Ti$_3$SeS$_5$ (R3), lattice parameters set to Zr$_3$SeS$_5$ values
functional: HSE06+D3(BJ)
calculated band gap: 0.86 eV

Al$_4$Se$_4$BrClI$_2$ (P1)
functional: evGW0@PBEsol
calculated band gap: 3.67 eV

HfTiGe2O8 (I-4), at 8 GPa
functional: TPSSh
calculated band gap: 3.81 eV

ordered InBr$_{2.5}$Cl$_{0.5}$ (P1)
functional: HSE06+D3
calculated band gap: 3.95 eV

kesterite-type copper magnesium tin sulfide
functional: HSEsol
calculated band gap: 1.44 eV
measured: Cu2MgSnS4 (I-4): band gap 1.55 eV (film, optical absorption)

HfCrC (P3m1)
functional: TPSS
calculated band gap: 0.00 eV

Ni2Si (Pmmn)
functional: HISS
calculated band gap: 0.00 eV
measured: Ni2Si (Pnma): band gap 0 eV (metallic, no gap)

SrCuSeF (P4/nmm), uniaxial [110] strain of -2%
functional: GLLB-SC
calculated band gap: 2.94 eV
measured: SrCuSeF (P4/nmm): band gap 2.8 eV (film, UV-vis-NIR optical transmission)

Ti$_3$InSi$_2$ (P4/mmm), lattice parameters set to Ti$_3$InAl$_2$ values
functional: GGA-PBEsol
calculated band gap: 0.00 eV

BaCaMo$_4$O$_8$ (Amm2), uniaxial [001] strain of +2.4%
functional: HSE
calculated band gap: 0.00 eV

Cd$_2$Hg$_2$ZnSe$_5$ (Cm)
functional: HSE
calculated band gap: 0.84 eV

Cd$_2$Ge$_2$P$_3$Sb (C2)
functional: HISS+SOC
calculated band gap: 1.43 eV